Simulation summary

compound	symmetry	case	measured	method	calculated band gap [eV]
ZrAgGe2	P4/nmm	-	-	LDA	0.00
PdZnO2	R-3m	-	-	HSE06	0.00
alpha-TiAu	-	uniaxially strained by +0.8% along [001]	-	HSE06	0.00
NiCu5Sn2	Pmm2	-	-	PBEsol	0.00
magnesium germanide	Pnma	+0.8% equibiaxial strain in (001)	unstrained Mg2Ge (Fm-3m): band gap 0.57 eV (optical indirect gap)	HSE06	0.00
Pd2Si5GeP4	P1	uniaxial [010] strain of -4.5%, laterally clamped	-	PBEsol0	1.15
LaSc6AlN8	C2/m	-	-	HSE06	0.43
Heusler NbCo2Al	-	uniaxial [001] strain of -1.5%, laterally clamped	-	vdW-DF-cx	0.00
La2Fe3ZnSb4	P-4m2	-	-	PBEsol	0.00
Ga5Al3Te3Se5	P3m1	shear strain of +2.4% between the [11-20] and [1-100] directions	-	HSE06+D3(BJ)	1.05
YFeIrSi2	I-4m2	+2% equibiaxial strain in (001)	-	HSE06	0.00
Ni5Si	C2/m	-	-	r²SCAN	0.00